DFT results

## olivine-type lithium nickel phosphate
optB88-vdW results
spin contribution to the Ni magnetic moment: 1.55 μ_B
measured: ordered moment 2.2 μB (olivine, for Ni)

## zero-dimensional perovskite Cs4PbBr6 [R-3c]
SCAN results
V/N: 43 Å3/atom
measured: volume 42.84 Å³/atom (diffraction)

## alpha-dysprosium
r2SCAN meta-GGA results
unit-cell parameter a: 3.604 Å
unit cell dimension c: 5.759 Å
measured: a = 3.59, c = 5.65 Å (hexagonal)

## sanbornite (barium disilicate)
HSE06+D3 results
E_form: -3.1 eV atom⁻¹
measured: formation enthalpy -2553 kJ/mol (298 K, calorimetry)

## K3SmAs2S8 [C2/c, No. 15]
HSE06 hybrid DFT results
E_form: -1.0 eV atom⁻¹

## CrSi [P213]
AM05 results
spin contribution to the Cr magnetic moment: 0.00 μ_B

## Zn4Si2O7(OH)2·H2O [Imm2, No. 44]
vdW-DF2 results
unit-cell parameter a: 8.600 Å
b lattice parameter: 10.952 Å
unit cell dimension c: 5.247 Å
measured: a = 8.366, b = 10.714, c = 5.113 Å (70 K, diffraction, on the paper's own axes)

## praseodymium hexaboride [Pm-3m, No. 221]
r2SCANh results
E_form: -0.6 eV atom⁻¹

## monoclinic germanium phosphide
r2SCAN0 results
V/N: 23 Å3/atom
measured: volume 20.75 Å³/atom (90 K, diffraction)

## ε-iron monosilicide
HSEsol results
K_0: 173 GPa
measured: bulk modulus 168 GPa (B20 cubic, 300 K, high-pressure powder XRD)

## cesium silver bismuth bromide [Fm-3m, No. 225], on the r2SCAN+rVV10 structure
CAM-B3LYP results
calculated energy gap: 4.6 eV
measured: band gap 2.22 eV (cubic double perovskite, powder, UV-Vis absorption)

## Li2SO4·H2O [P21]
rev-vdW-DF2 results
unit-cell parameter a: 5.476 Å
b lattice parameter: 4.832 Å
unit cell dimension c: 8.171 Å
β: 107.06 degrees
measured: a = 5.448, b = 4.834, c = 8.141 Å (single crystal, 90 K, single-crystal X-ray diffraction, on the paper's own axes)